Calculated properties

Compound  Space group  System  Method  Remark  Result  experiment
manganese(II) chloride  -  2D slab  GGA-PBEsol  not the ground state  mean in-plane stiffness (2D Young's modulus) 32.90 N/m; largest on-site spin moment 4.327 μB  -
C2 Cs2 Pd1  P3̄m1, #164  -  HSE06@PBE  -  calculated smallest direct gap 2.745 eV  -
bismuth telluride  R3̄m, #166  -  LDA  doubtful: the gap is so narrow that the bands may be crossed or inverted  calculated smallest direct gap 0.138 eV  smallest direct gap 0.18 eV
rutile-type zirconia  -  -  r²SCAN  doubtful: it includes the strain energy of another functional's geometry  ΔHf -3.74 eV atom⁻¹  ZrO2 (baddeleyite, P21/c): formation enthalpy -1100.6 kJ/mol
wurtzite MgSe  P63mc  -  GGA-PBE  -  frequency of the lowest Γ-point optical mode (negative values denote imaginary frequencies) 57.53 cm-1; relative permittivity εr (electronic contribution, averaged over directions) 4.658; direction-averaged n(0) 2.158; ne − no 0.027  MgSe (halite type, Fm-3m): refractive index 2.48 (at 589 nm); MgSe (rock-salt, Fm-3m): electronic permittivity 5.95
Y2WO6  Aea2  on the lattice of Bi2WO6  GGA-PBEsol  -  mean nearest-neighbor separation 2.008 angstrom; mean Y-site bond distance (CN = 6) 2.302 angstrom  -
Li3Cr2Zn3  P4mm  +1.5% biaxial strain in the (001) plane, other dimensions held  GGA-PBE  -  magnetization M 0.96 μ_B/atom  -
Fe1 Li1 Mo2 O8  P1̄, #2  -  r²SCAN  -  largest on-site spin moment 4.140 μB  ordered moment 4.23 μB (for Fe, 1.5 K, neutron powder diffraction)